Al2GaIn2P5 (R3m) was studied in GFN1-xTB (tight binding) (remark: without LO-TO splitting), where its highest phonon wavenumber at q = 0 (without LO–TO splitting) equals 394 cm⁻¹.

Within vdW-DF-cx, Fe2Mn (C2/m) (under uniaxial strain of -2.25% in the [100] direction, other dimensions fixed) (remark: doubtful) is found to have a net spin moment of 0.00 μB/atom.

Within TPSS, antifluorite Mg2Sn (Fm-3m) is found to have a lowest ω_opt(Γ) (< 0 if imaginary) of 187.4 cm⁻¹.

Within DFT (r2SCAN), Hf2S8TiZr (Pmm2) (P = 4.5 GPa) is found to have a harmonic average of the effective mass of holes over crystal directions of 0.370 m_0.

Within PBE+D4, a freestanding sheet of Bi2STe2 (in-plane strain: +2%, biaxial) is found to have a ΔE vs. the undeformed cell of 6.018 meV/atom and a mean in-plane 2D stress (positive = tensile) of 1.540 N/m.

Within DFT (PBE), C6Mo2Ta3V (Pm) (-4.5% equibiaxial strain in (100), other strain components zero) is found to have a mean nearest-neighbor separation of 2.091 Å, a shortest bond length from C to its first coordination sphere of 2.026 Å and a distance from carbon to the furthest atom in its first coordination sphere of 2.279 Å.

Within WC, BaCd2P2 (P-3m1) (biaxially strained by +0.5% in the (11-20) plane) is found to have a harmonic average of the effective mass of holes over crystal directions of 0.122 m_0.

Within DFT (PBEsol), cubic strontium titanium trioxide (P = 4 GPa) (remark: without LO-TO splitting) is found to have a highest phonon wavenumber at q = 0 (without LO–TO splitting) of 557 cm⁻¹. Experiment gives SrTiO3 (cubic perovskite, Pm-3m) at ambient pressure a highest zone-centre phonon of 546 cm⁻¹ (earlier experimental reports).

Within rev-vdW-DF2, W2SnMoSe4Te4 (Cm) (-1% biaxial strain in the (100) plane) is found to have a calculated energy band gap of 0.00 eV.

Within CHGNet 0.3.0 (machine-learned potential), CdMgO3Zn (P3m1) (under uniaxial strain of -1.5% in the [1-100] direction) is found to have a lowest ω_opt(Γ) (< 0 if imaginary) of 46.06 cm⁻¹.

Within DFT (PBEsol), L12 In3Sc is found to have a lowest ω_opt(Γ) (< 0 if imaginary) of 90.28 cm⁻¹.

Within PBE+D3(BJ), InN (indium mononitride) (P-6m2) is found to have an energy difference ΔE with respect to the wurtzite phase of 353.4 meV/atom.